Computed values

formula	space group	system	theory	result	experiment
orthorhombic Co₅Ni₇	Cmmm	-	EAM (force field)	volume 11 Å³/atom	-
Ta8Ru	I4/mmm	+1.5% biaxial strain in the (100) plane	PET-OMAD-S (machine-learned potential)	volume 17 Å³/atom	-
monoclinic Cu₂CdSiTe₄	C2	-	HSE	volume 28 Å³/atom	-
tetragonal Cs₂InH₅	P4/mmm	-	SevenNet-l3i5 (machine-learned potential)	bulk modulus 15 GPa	-
monoclinic Ca₂ScRuO₆	C2/m	-	v2-sregTM	computed band gap 0.3 eV	-
monoclinic C₂H₄N₄	P2₁/c	-	r2SCAN+D3(BJ)	lattice constant b 12.14 Å; lattice constant c 9.142 Å; density 1.375 g/cm³; mean distance to the nearest neighbour 1.112 Å; β of the conventional cell 90.83 °	a = 3.787, b = 12.409, c = 9.118 Å (single crystal, 200 K, single-crystal X-ray diffraction, on the paper's own axes)
KHF2	C2/m	on the lattice of TlHF2	GGA-PBEsol	computed smallest direct gap 6.595 eV	-
Mg2AgAlS4	I-4	-	SCAN0	computed band gap 4.5 eV	-
monoclinic Mn₂Hf₃Si₄	C2/m	(001)-plane biaxial strain: +1.5%	r²SCAN	longest distance from Mn to its first shell of neighbours 2.345 Å; strain normal to the (001) plane -0.862 %	-
tetragonal RbGeO	I4/mmm	under 3 GPa	vdW-DF2	computed band gap 0.0 eV	-
rhombohedral LaBr₃	R-3	-	DFT-LDA	hole mass (harmonic mean over directions) 0.975 m_e; shear modulus (Hill average) 2.30 GPa; Young's modulus (Hill average) 6.35 GPa; elastic constant C11 14.90 GPa; elastic constant C12 13.37 GPa	-
Hf2Ta2S5Se3	P3m1	at 1.5 GPa	rev-vdW-DF2	density of states within about 0.4 eV of the Fermi level 0.351 states/eV per atom	-
trigonal Pt₅S₃Se₆Te	P3m1	(0001)-plane biaxial strain: +2.25%	DFT-LDA	computed band gap 0.0 eV	-
chalcopyrite CuGaS₂	I-42d	+1.5% strain along [100], no Poisson relaxation	r²SCAN	hole mass (harmonic mean over directions) 0.462 m_e; uniaxial stress, positive in tension 1.716 GPa	unstrained CuGaS2 (chalcopyrite, I-42d): hole mass 0.69 m_e
AsCl3	R-3	at 8 GPa	r2SCAN+D3(BJ)	computed band gap 3.3 eV	-
orthorhombic MgSn₂ZnTe₄	Pmm2	-	HSE	volume 36 Å³/atom	-